Computed values

Within LDA, TaIr [I4_1/amd] is found to have a density of states within about 0.2 eV of the Fermi level of 0.592 states/eV per atom and a mean Fermi velocity of 4.843 10⁵ m/s. A (10-11) slab of Ni2AuSn2Sb2 [R-3m] (thickness t = 11.0 Å) was studied in r²SCAN, where its mean distance to the nearest neighbour equals 2.620 Å, its distance between the film's outermost nuclei equals 9.815 Å and its shortest distance between two atoms equals 2.530 Å. Within OFR2, Ta substituting for Ti in TiCoPtAl [I-4m2] (1 in 8) (remark: doubtful: the average over energy may be far from the value at the Fermi level itself, and can even change the other way) is found to have a density of states within about 0.4 eV of the Fermi level of 0.709 states/eV per atom. Lu3Sc3Al2N [Fmm2] was studied in HSE06, where its calculated band gap equals 0.00 eV. A (100) slab of KGdPdO3 [C2/m] (thickness t = 6.3 Å) was studied in PBEsol, where its ionization potential equals 3.22 eV. Ti3MoAl2 [P-3m1] was studied in r2SCAN+rVV10+SOC, where its density of states within about 0.2 eV of the Fermi level equals 0.395 states/eV per atom. A (11-20) slab of CsLuTe2 [R-3m] (thickness t = 8.8 Å) was studied in HSE06, where its calculated band gap equals 2.52 eV. NbV4Mn5 [P4/mmm] was studied in r²SCAN, where its volume equals 12.2 Å³/atom. A (100) slab of Pd4Ag3Ga [I4/mmm] (thickness t = 8.3 Å) was studied in HSEsol, where its calculated band gap equals 0.00 eV. Within HSEsol, a (10-10) slab of Fe6SiGe2 [P-62m] (thickness t = 22.3 Å) is found to have a density of states within about 0.2 eV of the Fermi level of 0.342 states/eV per atom, a spin polarisation near the Fermi level of -26.77 % and a largest spin moment on one atom of 3.022 μB. Within r2SCAN+SOC, a substitutional Sb impurity at the Si site in Mn5Si3-type Y5Si3 (1/12 substitution) is found to have a density of states within about 0.4 eV of the Fermi level of 0.575 states/eV per atom. Within PBEsol, a (110)-oriented film of Zr3RuO (film thickness ~9 Å, plane indexed on the ordered lattice, Hf replacing the outermost Zr atoms) is found to have a work function of 3.47 eV. Within r2SCAN+rVV10, a neutral S vacancy (site 5 of 5) in W3MoS5Te3 [Pm] (pure-element reservoirs, 24-atom supercell) is found to have a formation energy of 3.96 eV. A substitutional Si impurity at the C site (site 1 of 3) in silver(I) carbonate [P-6] (1/6 substitution) was studied in AM05 (remark: doubtful: it includes the strain energy of another functional's geometry), where its substitution energy equals -1.81 eV. Co2Ru4Ge2Si [Amm2] was studied in r2SCAN+rVV10 (remark: doubtful: the cell and its end members may not have kept one structure), where its energy of mixing from Ru6Ge2Si and Co6Ge2Si in the P-62m structure equals -51.50 meV/atom. YCuTe2 [P2/m] was studied in r²SCAN, where its calculated widest gap near the Fermi level equals 0.442 eV and its calculated gap between filled and empty levels equals 0.442 eV. Experimentally, YCuTe2 (low-temperature trigonal, P-3m1) has a band gap of 0.6 eV (ceramic). Within r²SCAN, a substitutional Fe impurity at the Pt site (next to 2 Ga, 8 Pt and 2 Ti) in TiPt6Ga [P4/mmm] (1/24 substitution) is found to have a lattice constant a of 3.909 Å, a lattice constant c of 7.818 Å, a mean distance from the doped site to its 12 nearest neighbours of 2.735 Å and a change in volume per atom of -0.400 %. Within r2SCAN+D3(BJ)-ATM, a (100) slab of Ga3NPSb [Imm2] (thickness t = 3.7 Å) is found to have a surface energy of 0.55 J/m2. Within SOGGA, a neutral Zr-on-Sn antisite (site 1 of 4) in ZrMn6AlSn5 [P-6m2] (39-atom cell) is found to have a density of states within about 0.4 eV of the Fermi level of 0.688 states/eV per atom, a spin polarisation near the Fermi level of -3.35 % and a largest spin moment on one atom of 2.231 μB. Within PBEsol, the (100) surface of Hf2Ti4In3 [C2/m] (13.8 Å film) is found to have a density of states within about 0.2 eV of the Fermi level of 1.011 states/eV per atom. The (110) surface of Y4N2STe2 [C2/m] (11.1 Å film) was studied in PET-MAD-S 1.6 (machine-learned potential), where its surface energy equals 0.78 J/m2. A 2D sheet of h-boron nitride (5 monolayers) was studied in rev-vdW-DF2, where its electron affinity equals 1.83 eV. Experimentally, BN (cubic, F-43m) has an electron affinity of -0.3 eV. A substitutional Zn impurity at the Co site in MnCo2Al [Fm-3m] (1/16 substitution) was studied in PBEsol, where its lattice constant a equals 5.647 Å, its mean distance from the doped site to its 8 nearest neighbours equals 2.487 Å and its change in volume per atom equals 1.169 %. A (110) slab of Y4RuCu3 [P4/mmm] (thickness t = 7.2 Å) was studied in r2SCAN+SOC (remark: doubtful: it includes the strain energy of another functional's geometry), where its surface energy equals 1.29 J/m2.